When hexagonal BN (boron nitride) in P$\bar{6}$m2, No. 187 ((0001) plane strained biaxially by +1%) is calculated with rev-vdW-DF2, the mean atomic volume is 9.0 Å³ per atom. Measurements on unstrained BN (F-43m) find a volume of 5.91 Å³/atom (diffraction).
We ran PET-OMAD-S (machine-learned potential) on cubic LiMg$_3$ in Fm$\bar{3}$m, No. 225 and found that its mean atomic volume is 21.3 Å³ per atom.
We ran GFN1-xTB (tight binding) on monoclinic PdNi$_7$Si$_8$ in Cm, No. 8 ((001) plane strained biaxially by -2%) (remark: doubtful: it relaxed to a cell whose proportions differ from the given one's by over 8%) and found that its mean atomic volume is 14.0 Å³ per atom.
When TaNbN2 in Amm2 (Amm2 order with 58% unlike pairs) is calculated with PBEsol, the mean atomic volume is 10.6 Å³ per atom.
We ran PBE on rhombohedral NaSn$_2$As$_2$ in R$\bar{3}$m, No. 166 (under an applied pressure of 3 GPa) and found that its mean atomic volume is 25.0 Å³ per atom. Measurements on NaSn2As2 (R-3m) at ambient pressure find a volume of 25.55 Å³/atom (diffraction).
When cubic Fe$_3$Si (triiron silicide) in Pm$\bar{3}$n, No. 223 is calculated with PBE, the mean atomic volume is 11.4 Å³ per atom. Experiment gives Fe3Si (Fm-3m) a volume of 11.24 Å³/atom (diffraction).
We ran PET-MAD-S 1.6 (machine-learned potential) on monoclinic ordered Ge$_{0.25}$Si$_{0.75}$O$_2$ in P2/m, No. 10 (under uniaxial strain of +3% in the [100] direction) and found that its mean atomic volume is 8.3 Å³ per atom.
We ran r2SCAN on monoclinic ordered Mg$_{0.25}$Hg$_{0.75}$S in Pm, No. 6 and found that its mean atomic volume is 25.2 Å³ per atom.
When cubic TiNbCu$_4$ in F$\bar{4}$3m, No. 216 is calculated with SevenNet-0 (machine-learned potential), the mean atomic volume is 13.4 Å³ per atom.
We ran PBE on ferroelectric lithium metatantalate and found that its mean atomic volume is 10.8 Å³ per atom. In the lab, LiTaO3 (R3c) shows a volume of 10.56 Å³/atom (diffraction).
We ran PET-OMat-S (machine-learned potential) on Fe3NiO4 in Pmmm and found that its mean atomic volume is 10.4 Å³ per atom.
When hcp elemental iron in P6$_3$/mmc, No. 194 ((10$\bar{1}$0) plane strained biaxially by +2.25%) is calculated with PBE (remark: doubtful), the mean atomic volume is 10.5 Å³ per atom. In the lab, unstrained Fe (Im-3m) shows a volume of 11.73 Å³/atom (diffraction).